Simulation summary

| Crystal | Space group | System | Functional | Electron affinity [eV] | observed |
|---|---|---|---|---|---|
| zinc-blende CdS | F-43m | (110) surface, 12.6 Å film | DFT (PBE) | 4.52 | CdS (P63mc): electron affinity 4.8 eV (single crystal, photoemission) |
| 2H-CuGaO2 | P63/mmc | (10-10) surface, 12.7 Å film | B3LYP+D4 | 3.25 | - |
| Bi3SbTe6 | - | 2D slab | PBE0@PBE | 3.85 | - |
| alpha-GeSe | Pnma | 2D slab, 1 layer thick | HSE06@PBE | 3.14 | GeSe (Pnma): electron affinity 4.27 eV (ionisation energy less the band gap) |